Calculations on tetragonal cesium sodium tantalum selenide Cs2NaTaSe4 in No. 121 with r2SCAN meta-GGA yield an average volume per atom of 35.6 A^3/atom.
Calculations on Y2S2Se in Immm with DFT (PBEsol) yield an average volume per atom of 26.7 A^3/atom.
Calculations on LaZnGa3 in I-4m2 with HSE06 hybrid DFT yield an average volume per atom of 20.0 A^3/atom.
With r²SCAN+D3(BJ)-ATM, we obtain for tetragonal intermetallic Sc3Cu2Zn in No. 123 (-0.5% uniaxial strain along [110]) an average volume per atom of 17.2 A^3/atom.
With HSE06 hybrid DFT, we obtain for orthorhombic zinc mercury telluride Zn2HgTe3 in No. 24 an average volume per atom of 27.8 A^3/atom.
Calculations on rhombohedral titanium tin platinum sulfide TiSnPtS6 in No. 146 (at 4 GPa) with r²SCAN+D3(BJ)+SOC yield an average volume per atom of 18.9 A^3/atom.
With r2SCAN meta-GGA, we obtain for monoclinic magnesium tungsten sulfide MgWS4 in No. 13 (-4.5% biaxial strain in the (100) plane) an average volume per atom of 19.7 A^3/atom.
Calculations on monoclinic K4H2SeSI2 in No. 6 with r2SCAN meta-GGA yield an average volume per atom of 32.5 A^3/atom.
Calculations on SnCdS2 in P4/mmm with rev-vdW-DF2 yield an average volume per atom of 22.4 A^3/atom.
Calculations on monoclinic MgCdZn2Se2S2 in No. 5 with DFT (PBEsol) yield an average volume per atom of 22.9 A^3/atom.
With BLYP, we obtain for CaAuPtGe2 in I-4m2 an average volume per atom of 21.8 A^3/atom.
Calculations on Mo2AlRh in P4/mmm with PET-MAD-S 1.6 (machine-learned potential) yield an average volume per atom of 14.7 A^3/atom.
Calculations on ZrSnPtS6 in Cm with HSE06+D3(BJ) yield an average volume per atom of 20.1 A^3/atom.
With SevenNet-0 (machine-learned potential), we obtain for BaMgIn3 in I-4m2 (+0.5% biaxial strain in the (001) plane) an average volume per atom of 30.7 A^3/atom.
With DFT (PBEsol), we obtain for orthorhombic AlAuOSe in No. 67 an average volume per atom of 15.7 A^3/atom.
Calculations on MnCo in Pmma (-0.5% biaxial strain in the (001) plane) with HSEsol yield an average volume per atom of 9.5 A^3/atom.
Calculations on rhombohedral Al2NP in No. 160 (-3.6% biaxial strain in the (0001) plane) with vdW-DF-C09 yield an average volume per atom of 14.5 A^3/atom.
With PET-OMat-S (machine-learned potential), we obtain for cubic mercuric telluride in No. 216 (+3% uniaxial strain along [111]) an average volume per atom of 37.6 A^3/atom. Experiment gives unstrained HgTe (F-43m) a volume of 33.70 Å³/atom (diffraction).
Calculations on tetragonal K2Mg2PBi in No. 99 with DFT (PBEsol) yield an average volume per atom of 28.6 A^3/atom.
Calculations on tetragonal intermetallic MoCu2Ag in No. 123 with MACE-MPA-0 (machine-learned potential) yield an average volume per atom of 14.4 A^3/atom.
Calculations on Mg2ZnS3 in Cc with PET-OMat-S (machine-learned potential) yield an average volume per atom of 22.1 A^3/atom.
With AM05, we obtain for SrClI in P4/nmm an average volume per atom of 31.7 A^3/atom.
Calculations on monoclinic BiSbS2Te in No. 8 with DFT-LDA yield an average volume per atom of 26.3 A^3/atom.
With HSE06 hybrid DFT, we obtain for monoclinic Li2Al2SeS3 in No. 5 an average volume per atom of 20.6 A^3/atom.